Simulation summary

hexagonal CdTe, (11$\bar{2}$0) slab, 11.7 Å slab
functional: RPBE+D3
calculated bandgap energy: 1.5 eV
observed: CdTe (P63mc): band gap = 1.47 eV (film, UV-Vis absorption)

PtBiTe (P213), (001) surface, 10.1 Å film
functional: optB88-vdW
work function φ: 4.3 eV

Mg$_{3}$ZnO$_{4}$, film, in (100) orientation,, ca. 8 Å thick
functional: HSE06@PBE
calculated bandgap energy: 4.0 eV

Mo4SeTe7 (P3m1)
functional: r2SCAN+rVV10
unit-cell parameter a: 3.516 Å
cell parameter along the c axis: 28.14 Å

Ge3Si3N8 (P-6), Al substituting for Ge, 1 in 6
functional: r2SCAN+D3(BJ)
remark: doubtful: it includes the strain energy of another functional's geometry
substitution energy: -1.4 eV

GeSiN$_{2}$O (P2$_{1}$, No. 4), (001) slab, 19.2 Å slab
functional: HSE06
IP: 7.4 eV

WMo$_{3}$S$_{8}$ (P$\bar{6}$m2, No. 187)
functional: PBE+D3(BJ)
unit-cell parameter a: 3.149 Å
cell parameter along the c axis: 24.16 Å

Ga$_{2}$SeS (P$\bar{6}$m2, No. 187)
functional: optB88-vdW
calculated maximum gap around the Fermi energy: 0.993 eV
calculated ε(lowest unoccupied) − ε(highest occupied): 0.993 eV

Ge$_{2}$CO$_{2}$ (I$\bar{4}$m2, No. 119), 2D form, number of layers: 2
functional: PBE+D3
conduction-band effective mass: 0.30 m0

AgCuSn (I4/mmm, No. 139)
functional: PET-OMAD-S (machine-learned potential)
formation enthalpy: 0.0 eV atom⁻¹

MnPdNiAl (P4mm, No. 99), (110) slab, 8.3 Å slab
functional: PBEsol
net spin moment: 1.1 μB per atom

TiCu$_{2}$Al (P4mm, No. 99)
functional: PET-OMAD-S (machine-learned potential)
VRH shear modulus G: 35.85 GPa
VRH Young's modulus: 98.30 GPa
stiffness matrix element C11: 151.0 GPa
stiffness matrix element C12: 104.2 GPa
stiffness matrix element C13: 125.5 GPa
stiffness matrix element C33: 131.9 GPa

Cd2SSe (R-3m), (11-20) surface, 3.9 Å film
functional: PET-OMat-S (machine-learned potential)
surface formation energy: 0.3 J m⁻²

hexagonal WO$_{3}$ (P6/mmm, No. 191), (11$\bar{2}$0) slab, 8.6 Å slab
functional: HSEsol
IP: 7.9 eV

Sn$_{3}$Se$_{2}$Te (Immm, No. 71), neutral selenium antisite on the tellurium site, relative to the pure elements, supercell of 30 atoms
functional: PBE
formation enthalpy: -0.4 eV

BeF2 (P6222), Sb substituting for Be, 1 in 9
functional: PBEsol
⟨d⟩ from the doped site to its 4 NNs: 2.210 Å
relative variation of the volume per atom: 3.395 %

Ba$_{6}$HfTiO$_{10}$ (I$\bar{4}$2m, No. 121)
functional: LDA
remark: doubtful: it includes the strain energy of another functional's geometry
ΔE$_{mix}$ vs. I4/mcm Ba$_{3}$TiO$_{5}$ and I4/mcm Ba$_{3}$HfO$_{5}$: 5.159 meV atom⁻¹

InGaPAs (Pmn2$_{1}$, No. 31), (100) slab, 6.2 Å slab
functional: HSE06@PBE
CBM depth below vacuum: 4.4 eV

TaWS$_{3}$Te (P3m1, No. 156), neutral tellurium antisite on the tungsten site, calculated in a cell of 24 atoms
functional: r2SCAN+rVV10
average outward relaxation of the first-neighbor shell around the defect: 0.223 Å
maximum host-atom displacement Δr$_{max}$: 0.286 Å

TaRuN (P4/nmm)
functional: PBE
near-Fermi-level density of states (DOS, window half-width ≈ 0.4 eV): 0.689 states/eV per atom

SnGeSe$_{2}$ (P2$_{1}$/m, No. 11), 2D form, 1-layer slab
functional: HSE06@PBE
CBM depth below vacuum: 3.8 eV

alpha-Sr$_{2}$VO$_{4}$ (I4/mmm, No. 139), (001) slab, 18.9 Å slab
functional: r2SCAN+rVV10
work function φ: 2.0 eV

Zr$_{2}$SnGeO$_{8}$ (I$\bar{4}$2m, No. 121)
functional: PBEsol
remark: doubtful: the cell and its end members may not have kept one structure
ΔE$_{mix}$ vs. I$\bar{4}$2m Zr$_{3}$GeO$_{8}$ and I$\bar{4}$2m Sn$_{3}$GeO$_{8}$: 19.78 meV atom⁻¹

TaWMo (I4mm, No. 107), neutral molybdenum antisite on the tantalum site, relative to the pure elements, supercell of 27 atoms
functional: r2SCAN
formation enthalpy: 0.4 eV